Simulation summary

compound, space group, system, experiment, method, remark, result
CoNiAl2, I4/mmm, "(100) surface, 8.1 Å film", -, DFT-PBE, -, work function 4.82 eV
(001) IrCoSi₂ surface, #4, 4.6 Å film, -, DFT-PBE, -, mean distance to the nearest neighbour 2.333 Å; distance between the film's outermost nuclei 2.883 Å; shortest distance between two atoms 2.288 Å
SiGe₂, #156, "neutral Ge vacancy (site 8 of 8), 36-atom cell", -, DFT-r2SCAN, -, mean outward shift of the defect site's first shell of neighbours -0.353 Å; largest shift of a host atom 0.395 Å
(110) ordered K₀.₅Na₀.₅H surface, #123, 7.7 Å film, -, rSCAN, -, calculated smallest direct gap 3.425 eV
ordered LaTa₀.₅Nb₀.₅O₄, #3, "neutral interstitial Ta, 24-atom cell", -, mBJ, -, net spin moment of the cell 1 μB; largest spin moment on one atom 0.539 μB
RbCsPtI₆, #216, "Sr substitutional on Rb, 1 in 4", -, DFT-PBEsol, -, lattice constant a 11.14 Å; change in volume per atom -2.182 %
ordered Ge₀.₅Si₀.₅O₂, #113, -, -, revTPSS, -, calculated widest gap near the Fermi level 3.193 eV; calculated gap between filled and empty levels 3.193 eV
NbSSe, #6, "neutral Se-on-S antisite (site 2 of 2), 36-atom cell, from the pure elements", -, PBE+D3(BJ), doubtful: it relaxed to a cell whose proportions differ from the given one's by over 8%, formation energy 0.48 eV
BVS₄, #82, -, -, DFT-PBEsol, -, volume 19.4 Å³ per atom
Rh₃Te₂, #63, "Br substitutional on Te (7-fold site), 25% Br", -, revPBE, -, density of states within about 0.4 eV of the Fermi level 0.710 states/eV per atom
carbon, -, nanosheet, -, GFN1-xTB (tight binding), -, mean in-plane Young's modulus of the sheet 172.4 N/m
HfSiC2, P3m1, "neutral C vacancy (site 2 of 6), 36-atom cell, from the pure elements", -, DFT-PBE, doubtful: it includes the strain energy of another functional's geometry, formation energy 1.92 eV
(11-20) hexagonal cesium magnesium chloride surface, #194, 14.9 Å film, -, DFT-PBE, -, mean distance to the nearest neighbour 2.712 Å; distance between the film's outermost nuclei 14.37 Å; shortest distance between two atoms 2.449 Å
In5Ga2P7, Cm, -, -, DFT-PBEsol, -, lattice constant a 7.046 Å; lattice constant b 28.46 Å; lattice constant c 4.061 Å
(111) AuCu3-type LaBi₃ surface, -, 5.8 Å film, -, DFT-PBE, -, work function 3.79 eV
ordered GeS₀.₅Se₀.₅, #26, -, "GeS0.5Se0.5 (alloy, Pnma): smallest direct gap 1.38 eV (polarised absorption and photoreflectance)", HSE06@PBE, -, calculated smallest direct gap 1.675 eV